Calculated properties

As measured, BaCu2SnSe4 (Ama2) has a band gap of 1.72 eV (powder). GW (G0W0@r2SCAN) gives BaCu2SnSe4 (copper barium tin selenide) (space group Ama2, orthorhombic) a theoretical VBM–CBM gap of 1.6 eV.
DFT-HSE06 gives Tl2Ni(SeO3)2 (space group C2/m, monoclinic) a theoretical VBM–CBM gap of 2.7 eV.